First-principles data

orthorhombic RhAgGeS₄ (space group No. 74), cell parameters taken from AgRhSnS₄
functional: DFT-PBEsol
calculated band gap: 0.57 eV

Al2ZrN2 (space group R-3m)
functional: optB88-vdW
calculated band gap: 0.00 eV

monoclinic Sn₆S₂SeTe₃ (space group No. 12)
functional: mBEEF
calculated band gap: 0.00 eV

1T-VS₂, +1.12% shear, axes [112̄0] and [0001]
functional: PBEsol+DMFT
calculated band gap: 0.00 eV

tetragonal Mg₂RbCsAs₂ (space group No. 99), cell parameters taken from CsRbMg₂P₂
functional: DD-r2SCANH
calculated band gap: 2.45 eV

triclinic TiHf₂Se₃S₃ (space group No. 1), at 1.5 GPa
functional: TASK
calculated band gap: 0.72 eV

rhombohedral Sn₂Cs₂O₃ (space group No. 166)
functional: DFT (r2SCAN)
calculated band gap: 1.30 eV

trigonal CaSr₂O₃ (space group No. 164), (0001) biaxial strain, ε = -0.5%
functional: M06
calculated band gap: 5.59 eV

tetragonal BiVTi₂ (space group No. 123)
functional: HSE12s
calculated band gap: 0.00 eV

Hf5ZrGa2N2 (space group Amm2), on the lattice of ZrV5Ga2N2
functional: WC
calculated band gap: 0.00 eV

rhombohedral SnGe₄SSe₄ (space group No. 160), uniaxial strain ∥ [0001]: -2%
functional: DFT (LDA)
remark: doubtful: it relaxed to a cell whose proportions differ from the given one's by over 8%
calculated band gap: 0.31 eV

Ta3Co3Rh2 (space group Amm2)
functional: HISS
calculated band gap: 0.00 eV

tetragonal ZnTi₂La (space group No. 123), cell parameters taken from LaSc₂Zn
functional: hybrid DFT (HSE06)
calculated band gap: 0.00 eV

rhombohedral Zr₃CN (space group No. 148)
functional: hybrid DFT (HSE06)
calculated band gap: 0.00 eV

rhombohedral GaIn₄P₃Sb₂ (space group No. 160), (112̄0) biaxial strain, ε = -0.8%
functional: BLYP+D3
calculated band gap: 0.00 eV

cubic InSr₃O (space group No. 221), (001) biaxial strain, ε = -1%
functional: DFT (r2SCAN)
calculated band gap: 0.00 eV

monoclinic ordered Hf₀.₂Ti₀.₈S₂ (space group No. 12), (001) biaxial strain, ε = -0.8%
functional: GW (G₀W₀@r2SCAN)
remark: doubtful
calculated band gap: 0.89 eV

monoclinic HfO₂
functional: evGW0@PBEsol
calculated band gap: 5.99 eV
lab value: band gap = 5.7 eV (monoclinic)

rhombohedral HfSeH₂ (space group No. 166)
functional: HSE06+D3
calculated band gap: 1.28 eV

VTa (space group Cmmm)
functional: r2SCAN+D3(BJ)-ATM
calculated band gap: 0.00 eV

tetragonal AgSrSeCl (space group No. 129), cell parameters taken from SrAgTeCl
functional: MS2
calculated band gap: 1.12 eV

rhombohedral Zr₂SSeTe₂ (space group No. 160)
functional: hybrid DFT (HSE06)
calculated band gap: 0.85 eV

Na2CdSnTe4 (space group I-4)
functional: DFT (r2SCAN)
calculated band gap: 1.56 eV

hexagonal La₂LiC₃O₉F (space group No. 187)
functional: DFT (LDA)
calculated band gap: 3.72 eV

tetragonal Ga₂MnSe₄ (space group No. 82), (001) biaxial strain, ε = -1.2%
functional: B3LYP
calculated band gap: 2.54 eV
lab value: unstrained Ga2MnSe4 (I-4): band gap = 2.5 eV (single crystal, 298 K, optical absorption edge)

Cs2AgRhCl6 (space group P-3m1), +2% biaxial strain in the (10-10) plane
functional: DFT-PBEsol
calculated band gap: 1.42 eV

TaAu4 (space group I4/mmm)
functional: hybrid DFT (HSE06)
calculated band gap: 0.00 eV

monoclinic Pt₆Co₂FeHf₃ (space group No. 12)
functional: HISS
calculated band gap: 0.00 eV

tetragonal CuFeN (space group No. 129), at 12 GPa
functional: LAK
calculated band gap: 0.00 eV

orthorhombic Ga₂Te₅ (space group No. 36)
functional: HSE06+D3(BJ)
calculated band gap: 1.26 eV
lab value: Ga2Te5 (I4/m): smallest direct gap = 1.36 eV (film, optical absorption corrected for scattering)

orthorhombic Al₂BN₂P (space group No. 44), cell parameters taken from Ga₂BN₂P
functional: PBEsol0
calculated band gap: 2.56 eV

tetragonal AlAgSe₂ (space group No. 84)
functional: TPSS
calculated band gap: 2.77 eV
lab value: AlAgSe2 (I-42d): band gap = 2.55 eV